TaWN (tantalum tungsten nitride) (space group P31m), on the lattice of TaNbN; r2SCAN; density of states N(E) averaged over approximately E<sub>F</sub> ± 0.2 eV 0.447 states/eV per atom
Ba<sub>2</sub>CuAuO<sub>4</sub> (barium copper gold oxide) (space group P4/mmm), -1% biaxial strain in the (100) plane; HSE06; lowest zone-center optical phonon frequency (negative if imaginary) 69.65 cm^-1
intermetallic InAl<sub>2</sub> (space group C2/m); PBEsol; Al-site bond length averaged over the 13 nearest neighbours 3.072 angstrom
CdN<sub>6</sub> (cadmium nitride) (space group C2), at 10 GPa; PBEsol; V/N 10.8 Å³ per atom
Mg<sub>4</sub>SiSn (space group P4/mmm); rVV10; formation enthalpy -0.12 eV per atom
CsLuS<sub>2</sub> (cesium lutetium sulfide) (space group P6<sub>3</sub>/mmc); r2SCAN; lowest zone-center optical phonon frequency (negative if imaginary) 35.30 cm^-1; orientationally averaged electronic relative permittivity ε<sub>r</sub>,∞ 4.715; isotropically averaged refractive index n(λ → ∞) 2.171; birefringence (n<sub>e</sub> − n<sub>o</sub>) -0.118
Hf2V3Co (space group R-3m), -2% uniaxial strain along [11-20]; HSE06; density of states N(E) averaged over approximately E<sub>F</sub> ± 0.2 eV 0.293 states/eV per atom; E(ε) − E(0) 3.067 meV per atom; uniaxial normal stress (compression negative) -3.118 GPa
Cd<sub>3</sub>Hg<sub>3</sub>Se<sub>5</sub>Te (space group P3m1), -0.5% biaxial strain in the (10-10) plane; PBEsol; V/N 29.3 Å³ per atom
K<sub>2</sub>In<sub>2</sub>As<sub>2</sub>O (space group C2/m); PBEsol; G<sub>Hill</sub> 17.40 GPa; Hill-averaged Young's modulus 43.38 GPa; Γ-point frequency of the computational cell's topmost phonon branch 564.4 cm^-1; ν<sub>VRH</sub> 0.247; longitudinal sound velocity v<sub>l</sub> (polycrystalline) 3.420 km/s; isotropic aggregate V<sub>S</sub> 1.983 km/s
InGa2PAs2 (space group I-4m2); optB88-vdW (remark: doubtful: the gap is so narrow that the bands may be crossed or inverted); computed VBM–CBM gap 0.02 eV
Sc<sub>2</sub>TeSe (space group P-6m2); WC; density of states N(E) averaged over approximately E<sub>F</sub> ± 0.2 eV 0.725 states/eV per atom; average electron speed at the Fermi level 2.847 10⁵ m/s
Rb<sub>2</sub>PtSe<sub>2</sub> (rubidium platinum selenide) (space group Immm); r2SCAN; mass density 5.889 g/cm^3; mean nearest-neighbour (NN) spacing 2.893 angstrom; unit-cell parameter a 3.797 angstrom; lattice parameter b 7.641 angstrom; cell parameter along the c axis 10.18 angstrom; Se-site bond length averaged over the 2 nearest neighbours 2.498 angstrom
LiHgBiF<sub>6</sub> (lithium mercury bismuth fluoride) (space group P3), -0.5% uniaxial strain along [0001]; PBEsol; ε(0) 28.1
SrLaO4 (space group Cm), +1.5% biaxial strain in the (100) plane; r2SCAN; unit-cell parameter a 6.890 angstrom; lattice parameter b 4.155 angstrom; cell parameter along the c axis 6.913 angstrom; mass density 4.915 g/cm^3; mean nearest-neighbour (NN) spacing 2.020 angstrom; largest O–ligand distance in the first coordination shell 2.618 angstrom
RbCsMgBr<sub>4</sub> (rubidium cesium magnesium bromide) (space group I4mm); HSE06+BSE; electron–hole binding energy of the lowest direct excitonic state 0.689 eV; lowest bright exciton energy 4.460 eV; real part of the complex refractive index at 589 nm with excitonic effects 1.885
Cs2POF5 (space group I4mm); LDA; CBM effective mass 0.64 m₀
RbBaSrO<sub>6</sub>Br (space group R3m); GW (G₀W₀@PBE); computed VBM–CBM gap 3.23 eV
Cu<sub>2</sub>ScInS<sub>3</sub>Te (space group P1); HISS; V/N 23.1 Å³ per atom
SnGe<sub>2</sub>S<sub>6</sub> (space group C2/c); MACE-MPA-0+D3(BJ) (machine-learned potential); V/N 24.0 Å³ per atom
Ba<sub>4</sub>Sr<sub>2</sub>ZrO<sub>8</sub> (barium strontium zirconium oxide) (space group I4/mmm); LDA (remark: doubtful: it includes the strain energy of another functional's geometry); formation enthalpy -3.15 eV per atom
AuSnAs (gold tin arsenide) (space group R3m); PBEsol (remark: doubtful); CBM effective mass 0.07 m₀
CsScCdCl<sub>6</sub> (cesium scandium cadmium chloride) (space group P312); r2SCAN+SOC; V/N 33.7 Å³ per atom
intermetallic CrSn<sub>2</sub> (space group I4/mmm); r2SCAN+SOC; density of states N(E) averaged over approximately E<sub>F</sub> ± 0.2 eV 0.199 states/eV per atom
LaPtSn3 (space group I4mm); r2SCAN; density of states N(E) averaged over approximately E<sub>F</sub> ± 0.2 eV 0.272 states/eV per atom
GaVO<sub>4</sub> (gallium vanadium oxide) (space group F-43m), on the lattice of AlVO4; r2SCANh; computed VBM–CBM gap 5.17 eV
Ca2AlN4 (space group I4/mmm); LDA (remark: doubtful: it includes the strain energy of another functional's geometry); formation enthalpy -0.29 eV per atom
AuInTe<sub>2</sub> (gold indium telluride) (space group P1), -0.8% biaxial strain in the (001) plane; HSE06; computed VBM–CBM gap 1.58 eV
Sc<sub>2</sub>YAlN<sub>4</sub> (scandium yttrium aluminum nitride) (space group P4mm), on the lattice of Sc2InAlN4; r2SCAN (remark: without LO-TO splitting); highest-frequency Γ mode without LO–TO splitting 824 cm^-1
HgSe (mercury selenide) (space group Pnma); BEEF-vdW; V/N 32.6 Å³ per atom [measured: HgSe (F-43m): volume 28.07 Å³/atom (diffraction)]
intermetallic Ta<sub>3</sub>Mg (space group P4/mmm), on the lattice of Ta3In; PBEsol (remark: without LO-TO splitting); highest-frequency Γ mode without LO–TO splitting 287 cm^-1
Hf<sub>2</sub>TaV<sub>3</sub>C<sub>4</sub> (hafnium tantalum vanadium carbide) (space group C2); LDA; density of states N(E) averaged over approximately E<sub>F</sub> ± 0.4 eV 0.382 states/eV per atom
SrRuO<sub>3</sub> (strontium ruthenium oxide) (space group I4/mcm), +1% biaxial strain in the (110) plane; r2SCAN (remark: without LO-TO splitting); highest-frequency Γ mode without LO–TO splitting 644 cm^-1